## FeAu2F8 (P21/c)
r²SCAN results
magnetic moment: 0.4 μB/atom

## V2SSe3, sheet
GGA-PBE results
magnetic moment: 0.3 μB/atom

## FeAlN2O8 (C2)
revPBE results
magnetic moment: 0.4 μB/atom

## Eu2RuGe3 (P63/mmc)
PBE+U results
magnetic moment: 2.4 μB/atom

## VSnS4 (P3m1)
PBE+D3(BJ) results
magnetic moment: 0.2 μB/atom

## Fe3Co (P4/mmm)
GGA-PBE results
magnetic moment: 2.3 μB/atom
expt.: Fe0.75Co0.25 (alloy, Im-3m): saturation moment per atom 2.45 μB (magnetization)

## Ti2CoCu (P4/mmm), +6.75% shear deformation between [100] and [001]
GGA-PBEsol results
remark: doubtful
magnetic moment: 0.1 μB/atom

## MnBiTe3 (C2/m)
vdW-DF-C09 results
magnetic moment: 0.0 μB/atom

## L10 FePt (P4/mmm)
GGA-PBE results
magnetic moment: 1.6 μB/atom
expt.: net moment 1.7 μB/atom

## Mn3S2Te (P3m1), on the lattice of Cd3S2Te
r²SCAN results
magnetic moment: 2.5 μB/atom

## CuZn2As2O8 (P-1), +2.25% biaxial strain in the (010) plane
PBE+U results
magnetic moment: 0.1 μB/atom

## CoAl2O4 (Fd-3m), +1.2% (001) biaxial strain
GGA-PBE results
magnetic moment: 0.0 μB/atom

## PdFe2 (P63/mmc)
WC results
magnetic moment: 2.0 μB/atom

## Mn2CoGaN (P4/mmm), +2.25% shear strain between [100] and [001]
GGA-PBE results
magnetic moment: 0.6 μB/atom

## Sr3LaV2O9 (P63/mmc)
PBE+U results
magnetic moment: 0.1 μB/atom

## Li2MnFeO4 (P2), -0.5% (001) biaxial strain
GGA-PBEsol results
magnetic moment: 0.0 μB/atom

## MoCr3O8 (Cmmm), 1.5 GPa
GGA-PBEsol results
magnetic moment: 0.7 μB/atom

## Y3NiAlS7 (P63), ferromagnetic
GGA-PBE results
magnetic moment: 0.2 μB/atom

## Li4TaCo3O8 (R-3m), under uniaxial strain of -4.5% in the [0001] direction
RPBE results
magnetic moment: 0.6 μB/atom

## In2FeAlO6 (C2/m)
GGA-PBEsol results
remark: doubtful
magnetic moment: 0.2 μB/atom

## Co7Ru (Im-3m)
LDA results
magnetic moment: 1.5 μB/atom

## FeSi (P63/mmc), B4-type starting model
vdW-DF results
magnetic moment: 0.9 μB/atom
expt.: FeSi (phase not stated): saturation moment per atom 0.1 μB (5 K, disordered alloy, per Fe atom, magnetisation measurements)

## RuMn3Se8 (R-3)
GGA-PBE results
magnetic moment: 0.3 μB/atom

## Mn3Ir2Al3 (P-6m2), under uniaxial strain of +2% in the [0001] direction
GGA-PBE results
magnetic moment: 1.3 μB/atom